Calculated properties

At the SevenNet-l3i5+D3(BJ) (machine-learned potential) level, ordered W$_{0.5}$Mo$_{0.5}$Se$_{2}$ (P2$_{1}$/m) shows a volume of 20.5 Å³/atom.
At the DFT-LDA level, Co$_{6}$FeMn (P4/mmm) shows a lattice constant a of 3.391 Å, a lattice constant c of 6.788 Å, a density of 9.881 g/cm³ and a mean distance to the nearest neighbour of 2.388 Å.
At the r2SCAN meta-GGA level, ordered ZnS$_{0.25}$Se$_{0.75}$ (Pmm2) (6 GPa) (remark: doubtful: the average over energy may be far from the value at the Fermi level itself, and can even change the other way) shows a density of states within about 0.2 eV of the Fermi level of 0.122 states/eV per atom.
According to DFT (PBE), Co$_{11}$V$_{6}$La$_{2}$ (R$\bar{3}$m) has a net magnetic moment of 0.33 μB/atom.
At the DFT (PBEsol) level, Ir$_{2}$Mn$_{5}$Mo (Amm2) shows a density of states within about 0.2 eV of the Fermi level of 1.119 states/eV per atom.
At the SevenNet-0 (machine-learned potential) level, CuRb$_{3}$O$_{2}$ (R$\bar{3}$c) shows a formation energy of -1.01 eV/atom.
According to revPBE+D3(BJ), Zn$_{5}$MgO$_{6}$ (P3m1) has a formation energy of -1.56 eV/atom.
According to r2SCAN meta-GGA, WTiO4 (Pmn21) (at 2 GPa) has a volume of 10.8 Å³/atom.
At the rVV10 level, SnLuPBr (R3m) (-1.5% [0001] uniaxial strain) shows a volume of 27.8 Å³/atom.
At the SCAN level, YSc (P$\bar{6}$m2) (in the DyY lattice) shows a density of states within about 0.2 eV of the Fermi level of 1.950 states/eV per atom and a mean Fermi velocity of 2.429 10⁵ m/s.
According to r2SCAN meta-GGA, FeTlCs$_{2}$F$_{6}$ (Fm$\bar{3}$m) has a largest spin moment on one atom of 4.270 μB.
According to HSE06@PBE, GeSi$_{2}$O$_{6}$ (C222) ((001) in-plane biaxial strain of +2.4%) has a computed smallest direct gap of 6.565 eV.
At the MACE-MPA-0 (machine-learned potential) level, ruthenium (Ru) (Fm$\bar{3}$m) shows a bulk modulus of 322 GPa. In the lab, Ru (hcp, P63/mmc) shows a bulk modulus of 348 GPa (powder, 300 K, diamond-anvil cell x-ray diffraction).
According to DFT (PBE), AgInSSe (Cc) (on the lattice of AgGaSSe) has a computed smallest direct gap of 0.637 eV.
According to MACE-MPA-0 (machine-learned potential), MgNa$_{6}$O$_{4}$ (P6$_{3}$mc) has a volume of 13.8 Å³/atom.
According to DFT (PBE), Al$_{2}$CuIrSc$_{4}$ (R$\bar{3}$m) ((0001) in-plane biaxial strain of -1%) has a volume of 17.9 Å³/atom.
At the SevenNet-l3i5 (machine-learned potential) level, NiCoRu$_{2}$ (P2/m) shows a bulk modulus of 228 GPa.
At the DFT (PBEsol) level, boron arsenide (BAs) (F$\bar{4}$3m) (in the BP lattice) shows a hole mass (harmonic mean over directions) of 0.229 m_e.
At the PBE+U level, NaMnTaO4 (P4_122, No. 91) shows a volume of 13.1 Å³/atom.
According to PET-OMAD-S+D3(BJ) (machine-learned potential), SnSi$_{5}$C$_{6}$ (P3m1) has a shear modulus (Hill average) of 147.6 GPa, a Young's modulus (Hill average) of 356.2 GPa, an elastic constant C11 of 417.8 GPa, an elastic constant C12 of 113.1 GPa, an elastic constant C13 of 66.54 GPa and an elastic constant C33 of 494.2 GPa.
According to r2SCAN meta-GGA, Sr2RuBiO6 (Fm-3m) (remark: not the ground state) has a net magnetic moment of 0.30 μB/atom.
At the EAM (force field) level, AlCuCo$_{2}$ (P$\bar{6}$m2) shows an elastic constant C44 of 34.17 GPa, a Poisson's ratio (Hill average) of 0.327, a longitudinal speed of sound in a polycrystal of 4.653 km/s, a transverse speed of sound in a polycrystal of 2.360 km/s and an elastic Debye temperature of 340.0 K.
At the HSE06@PBE level, TeSi$_{3}$O$_{8}$ (C2) shows a computed band gap of 5.31 eV.
According to PBE0, niobium iron antimonide (NbFeSb) (F$\bar{4}$3m) has a computed band gap of 1.95 eV. In the lab, it shows a band gap of 0.51 eV (at an unstated temperature, from high-temperature transport measurements).